Simulation summary

CsCl-type cesium bromide (space group Pm-3m, No. 221); GGA-PBE; average volume per atom: 42.4 A^3/atom
monoclinic SrLa2P2Cl2 (space group Cc, No. 9), under biaxial strain of -1% in the (001) plane; GGA-PBEsol; average volume per atom: 25.3 A^3/atom
SrPd2Sb2 (space group I4/mmm), at 8 GPa; MACE-MPA-0 (machine-learned potential); average volume per atom: 22.0 A^3/atom
tetragonal Pt2NiCu9 (space group P4/mmm, No. 123); GGA-PBEsol; average volume per atom: 11.9 A^3/atom
rhombohedral Cd2AsCl (space group R3m, No. 160); GGA-PBEsol; average volume per atom: 28.8 A^3/atom
tetragonal PbSi2C3 (space group I-4m2, No. 119); LDA; average volume per atom: 12.1 A^3/atom
cubic LiI (lithium iodide) (space group Fm-3m, No. 225), at 2 GPa; r²SCAN+SOC; average volume per atom: 25.2 A^3/atom; vs lab value: LiI (Fm-3m) at ambient pressure: volume 27.00 Å³/atom (diffraction)
trigonal CuInB2C2 (space group P-3m1, No. 164), at 3 GPa; GGA-PBEsol; average volume per atom: 9.9 A^3/atom
rhombohedral ScBi2AlO6 (space group R3, No. 146); SevenNet-0 (machine-learned potential); average volume per atom: 12.7 A^3/atom
tetragonal Zr3GeO8 (space group I-42m, No. 121); PET-OMat-S (machine-learned potential); average volume per atom: 11.2 A^3/atom; vs lab value: volume 10.91 Å³/atom (diffraction)
open-framework Si (Si24) (space group Cmcm); PET-OMAD-S (machine-learned potential); average volume per atom: 21.6 A^3/atom; vs lab value: Si (Fd-3m): volume 20.02 Å³/atom (298 K, diffraction)
delafossite CuInO2 (space group R-3m), -1% uniaxial strain along [0001]; r²SCAN; average volume per atom: 13.7 A^3/atom; vs lab value: unstrained CuInO2 (R-3m): volume 13.60 Å³/atom (diffraction)